NbTiSr$_2$O$_6$ (P4/mmm) / PW91 / N(E) within ~0.2 eV of E$_F$: 0.200 states/eV per atom
Sc$_3$BTl (Pm-3m) / DFT-PBEsol / volume per atom: 19.8 Å³ per atom [measured: volume = 18.47 Å³/atom (diffraction)]
F10 In1 Mn2 Rb1 (#51) / DFT-r2SCAN / largest on-site spin moment: 3.860 μ_B
3C-gallium phosphide, +4.5% shear strain between [110] and [001] / DFT-PBEsol (remark: doubtful) / CBM effective mass: 0.19 mₑ [measured: unstrained GaP (zincblende, F-43m): electron mass = 0.35 m_e]
Ga$_8$MnEu$_2$ (P4/mmm) / PBE+U / a: 4.426 angstrom / lattice constant c: 11.44 angstrom
Sn$_3$La$_5$ (P6$_3$/mcm) / PET-MAD-S 1.6 (machine-learned potential) / lowest Γ-point phonon frequency excluding acoustic modes (imaginary reported as negative): 15.52 cm⁻¹
Ni$_2$PdCoGe$_4$ (Pm), +1.5% uniaxial strain along [100] / DFT-PBEsol / N(E) within ~0.2 eV of E$_F$: 0.309 states/eV per atom / energy difference ΔE with respect to the unstrained lattice: 0.796 meV per atom / longitudinal stress in uniaxial tension (+) or compression (−): 1.525 GPa
Ti$_3$P$_2$S$_3$ (P-62m) / PET-OMat-S (machine-learned potential) / lowest Γ-point phonon frequency excluding acoustic modes (imaginary reported as negative): 41.61 cm⁻¹
GaIn$_2$AlO$_6$ (P-6m2) / DFT-PBE / formation energy per atom: -1.96 eV per atom
Sn4SSe2Te (Pmm2), +1% biaxial strain in the (001) plane / PET-MAD-S 1.6 (machine-learned potential) / energy difference ΔE with respect to the unstrained lattice: 1.362 meV per atom / mean in-plane normal stress in the tension-positive convention: 0.735 GPa
θ-Ga$_2$Cu, -0.75% biaxial strain in the (001) plane / MACE-MPA-0 (machine-learned potential) (remark: without LO-TO splitting) / highest-frequency Γ mode without LO–TO splitting: 198 cm⁻¹
Al$_2$Mo (I4/mmm) / DFT-PBEsol (remark: without LO-TO splitting) / highest-frequency Γ mode without LO–TO splitting: 316 cm⁻¹
magnesium tin nitride (P3m1) / DFT-PBE / volume per atom: 14.4 Å³ per atom
Sn$_2$Ni$_3$Pt$_3$ (P-4m2), -0.8% uniaxial strain along [110] / DFT-PBEsol / energy difference ΔE with respect to the unstrained lattice: 0.741 meV per atom / longitudinal stress in uniaxial tension (+) or compression (−): -1.853 GPa
ZnPdO2 (Pmna), +1% biaxial strain in the (010) plane / HSE06@PBE / calculated lowest direct bandgap: 2.809 eV
NaGeVO$_4$ (Pnma) / DFT-r2SCAN / largest on-site spin moment: 1.830 μ_B
AgMgN (F-43m) / HSEsol / calculated band-gap energy: 0.00 eV
macedonite (lead titanate) / DFT-PBEsol / a: 3.875 angstrom / lattice constant c: 4.190 angstrom / mass per unit volume: 7.997 g/cm³ / average nearest-neighbor distance: 1.999 angstrom / shortest bond length from Ti to its first coordination sphere: 1.776 angstrom / largest Ti–ligand distance in the first coordination shell: 1.968 angstrom [measured: a = 3.903, c = 4.144 Å (tetragonal perovskite, 298 K), density = 7.9 g/cm³ (single crystal)]
MoTaSSe$_3$ (P3m1) / rSCAN / N(E) within ~0.2 eV of E$_F$: 0.411 states/eV per atom
Ge3Si2C (P3m1), -1.5% biaxial strain in the (0001) plane / SCAN / N(E) within ~0.2 eV of E$_F$: 0.082 states/eV per atom
marcasite-type ruthenium diarsenide, +1% uniaxial strain along [010] / WC / energy difference ΔE with respect to the unstrained lattice: 1.832 meV per atom / longitudinal stress in uniaxial tension (+) or compression (−): 3.445 GPa
Hf4BNS2 (P-3m1) / PET-OMat-S (machine-learned potential) / stiffness matrix element C44: 125.1 GPa
Zn$_2$HgBeS$_4$ (P3m1) / DFT-PBE (remark: without LO-TO splitting) / highest-frequency Γ mode without LO–TO splitting: 579 cm⁻¹
WTiCN (R3m), at 12 GPa / DFT-PBE / volume per atom: 9.8 Å³ per atom